DFT (r2SCAN) predicts that Mg2Zn3O5 [I-4m2] has a hole conductivity effective mass (directional harmonic mean) of 1.010 m_e. SevenNet-0 (machine-learned potential) gives Ca3Ru2O7 [I4/mmm] an E_form of -1.93 eV per atom. DFT (PBEsol) gives O5SbTa [I4mm] (remark: doubtful) a hole conductivity effective mass (directional harmonic mean) of 1.442 m_e. DFT (PBE) predicts that Ba2NbO6Sn [P4/mmm] (fixed Pb2NbSnO6 cell) has a N(E) within ~0.2 eV of E_F of 0.254 states/eV per atom. r2SCAN+D3(BJ) predicts that B5GaN6 [P-62m] (-2.4% (11-20) biaxial strain) has a calculated electronic band gap of 4.39 eV. DFT (r2SCAN) gives PtSe4Zr [P2/c] (ε_biax = +1% in the (100) plane, all other strains zero) a calculated minimum direct band gap of 0.590 eV. DFT (LDA) gives In3P2As [P3m1] a G_VRH of 31.78 GPa, a Young's modulus E in the Hill approximation of 82.27 GPa, a stiffness matrix element C11 of 115.7 GPa, a stiffness matrix element C12 of 45.82 GPa, a stiffness matrix element C13 of 38.26 GPa and a stiffness matrix element C33 of 123.6 GPa. SevenNet-0 (machine-learned potential) predicts that YScAl2N4 [P2/m] (-0.5% biaxial strain in the (001) plane) has a lowest zone-center optical phonon frequency (negative if imaginary) of 111.6 cm^-1. DFT (PBE) gives Ge5PbSi4 [Imm2] (remark: doubtful) a N(E) within ~0.2 eV of E_F of 0.049 states/eV per atom. DFT (PBEsol) gives cobalt blue (Al2CoO4) (+1.2% (001) biaxial strain) (remark: without LO-TO splitting) a highest phonon wavenumber at q = 0 (without LO–TO splitting) of 741 cm^-1. In experiments on unstrained Al2CoO4 (Fd-3m), the highest zone-centre phonon is 751 cm⁻¹ (powder, Raman). DFT (PBEsol) gives a freestanding sheet of AlGaMnS4 (fixed MnGaAlSe4 cell) (remark: doubtful) a vacuum work function of 4.07 eV. SevenNet-l3i5 (machine-learned potential) gives NbO4Ru [Cmmm] (+0.75% shear deformation between [001] and [010]) an energy relative to the unstrained structure of 0.103 meV atom⁻¹ and a shearing stress (τ) of 0.382 GPa.